{"formula": "Cd3S2Se", "sg": "Imm2", "xc": "PET-OMat-S (machine-learned potential)", "volume per atom [Å3/atom]": 27.3}
{"formula": "Pb4SSeTe2", "sg": "Pmm2", "case": "+1.6% biaxial strain parallel to (001), zero out-of-plane strain", "xc": "r²SCAN", "calculated Eg^dir [eV]": 0.854}
{"formula": "GaAlAsSb", "sg": "P3m1", "case": "+2.4% uniaxial deformation along [1-100]", "xc": "GGA-PBE", "calculated band-gap energy [eV]": 0.00}
{"formula": "In3GaTe2Se2", "case": "free-standing 2D crystal, uniaxial strain of +2% in the sheet plane, transverse to the shortest primitive vector", "xc": "LDA", "remark": "doubtful", "electron affinity (EA) [eV]": 4.59}
{"formula": "ScNbO4 (scandium niobium oxide)", "sg": "Cmmm", "case": "+4.5% shear, axes [001] and [100]", "xc": "HSE06", "calculated band-gap energy [eV]": 3.45, "experimental value": "unstrained ScNbO4 (monoclinic wolframite-type, P2/c): band gap 4.8 eV (powder, UV-vis diffuse reflectance)"}
{"formula": "zinc-blende GaN", "case": "uniaxial strain ∥ [111]: +1.5%, transverse dimensions constant", "xc": "GGA-PBEsol", "lowest optical phonon frequency at Γ (imaginary shown as negative) [cm⁻¹]": 515.6}
{"formula": "BiSbTe3", "case": "free-standing 2D crystal, both in-plane lattice constants changed by -1%", "xc": "PBEsol+D3(BJ)", "ionization potential [eV]": 4.89}
{"formula": "rock-salt ZnO", "sg": "Fm-3m", "case": "+4.5% shear, axes [110] and [001]", "xc": "GGA-PBE", "mean NN distance [Å]": 2.169, "shortest O–neighbor distance in the first coordination shell [Å]": 2.169, "longest O–X distance (X = first-shell neighbor) [Å]": 2.170}
{"formula": "MgPtAgGa intermetallic", "sg": "F-43m", "case": "at a pressure of 4 GPa", "xc": "revPBE", "near-Fermi-level density of states (DOS, window half-width ≈ 0.2 eV) [states/eV per atom]": 0.300, "avg. Fermi velocity vF [10⁵ m/s]": 10.75}
{"formula": "Ba2TiMnSb4 (barium titanium manganese antimonide)", "sg": "I-4m2", "xc": "MACE-MPA-0 (machine-learned potential)", "volume per atom [Å3/atom]": 31.0}
{"formula": "NbTiGe2", "sg": "Pmmm", "case": "on the lattice of HfTiGe2", "xc": "GGA-PBEsol", "near-Fermi-level density of states (DOS, window half-width ≈ 0.4 eV) [states/eV per atom]": 0.626}
{"formula": "CaGe2 (calcium germanide)", "sg": "P-3m1", "xc": "PBE+D3(BJ)", "volume per atom [Å3/atom]": 22.7}
{"formula": "MgCdTi2O6", "sg": "R3", "case": "+1.2% uniaxial strain along [1-100]", "xc": "GGA-PBEsol", "calculated band-gap energy [eV]": 3.09}
{"formula": "HfTaTi2Si4 (hafnium tantalum titanium silicide)", "sg": "Pmm2", "xc": "RPBE", "near-Fermi-level density of states (DOS, window half-width ≈ 0.2 eV) [states/eV per atom]": 0.571}
{"formula": "B2 FeAl", "xc": "LDA", "net magnetic moment μ [μB/atom]": 0.35}
{"formula": "CrMoN2", "sg": "P-3m1", "xc": "GGA-PBE", "remark": "doubtful", "formation energy [eV per atom]": -0.45}
{"formula": "ordered CrP0.5As0.5", "sg": "P-6m2", "case": "at a pressure of 3 GPa", "xc": "GGA-PBE", "a-axis lattice constant [Å]": 3.481, "cell length c [Å]": 5.529, "density ρ [g cm⁻³]": 6.005, "mean NN distance [Å]": 2.420, "shortest As–neighbor distance in the first coordination shell [Å]": 2.480, "longest As–X distance (X = first-shell neighbor) [Å]": 2.480}
{"formula": "Si4Ge3C", "sg": "P-43m", "case": "+3% uniaxial strain along [111]", "xc": "SevenNet-0 (machine-learned potential)", "total energy per atom referenced to zero strain [meV/atom]": 4.633, "uniaxial stress (+ tensile, − compressive) [GPa]": 2.717}
{"formula": "Pb3BrI5", "sg": "P3m1", "xc": "rVV10", "me* [m₀]": 0.40}
{"formula": "Na2LiCo3O6 (sodium lithium cobalt oxide)", "sg": "C2/m", "case": "+3% biaxial strain parallel to (001), zero out-of-plane strain", "xc": "GGA-PBE", "mean NN distance [Å]": 2.046, "shortest O–neighbor distance in the first coordination shell [Å]": 1.953, "longest O–X distance (X = first-shell neighbor) [Å]": 2.003}
{"formula": "Ti2WAl5 intermetallic", "sg": "Pmm2", "case": "+2% biaxial strain parallel to (001)", "xc": "GGA-PBE", "near-Fermi-level density of states (DOS, window half-width ≈ 0.2 eV) [states/eV per atom]": 0.555}
{"formula": "BaMnSb2 (barium manganese antimonide)", "sg": "I4/mmm", "case": "-2.4% biaxial strain parallel to (001)", "xc": "GGA-PBE", "remark": "not the ground state", "net magnetic moment μ [μB/atom]": 1.04}
{"formula": "Ga7P5As2", "sg": "R3m", "case": "+3% biaxial strain parallel to (10-10)", "xc": "revPBE+D3", "total energy per atom referenced to zero strain [meV/atom]": 18.58, "mean in-plane stress σ∥ (positive = tensile) [GPa]": 4.355}
{"formula": "CdBr2", "case": "sheet, -0.75% biaxial strain in its plane", "xc": "HSE06", "calculated Eg^dir [eV]": 4.228}
{"formula": "Cd3In2SiO8", "sg": "Cm", "case": "+1% biaxial strain parallel to (100)", "xc": "GGA-PBE", "remark": "doubtful: the gap is so narrow that the bands may be inverted", "me* [m₀]": 0.16}
{"formula": "wurtzite SnC", "xc": "GGA-PBEsol", "elastic constant C33 [GPa]": 302.0, "elastic constant C44 [GPa]": 75.47}
{"formula": "ZrTiS4", "sg": "P-3m1", "xc": "PBE+D3(BJ)", "incompressibility [GPa]": 41}
{"formula": "ordered Al0.75Ga0.25N", "sg": "Pm-3m", "case": "+2.25% biaxial strain parallel to (001)", "xc": "GW (G₀W₀@PBEsol)", "calculated Eg^dir [eV]": 3.176, "experimental value": "Al0.75Ga0.25N (alloy, P63mc): band gap 5.2 eV (film, doped, 295 K, photoluminescence)"}
{"formula": "GeSiN2O", "sg": "Cc", "xc": "PET-OMat-S (machine-learned potential)", "volume per atom [Å3/atom]": 13.2}
{"formula": "HfTa2NbO8 (hafnium tantalum niobium oxide)", "sg": "Imm2", "xc": "GGA-PBE", "formation energy [eV per atom]": -2.79}
{"formula": "Sr2TaO2S2", "sg": "Imm2", "xc": "vdW-DF-C09", "formation energy [eV per atom]": -2.45}
{"formula": "GaSbI", "sg": "P-3m1", "xc": "PBE+D3(BJ)", "density ρ [g cm⁻³]": 6.092, "mean NN distance [Å]": 2.922, "a-axis lattice constant [Å]": 4.236, "cell length c [Å]": 11.17, "average of the 9 shortest interatomic distances from the Sb site [Å]": 3.190}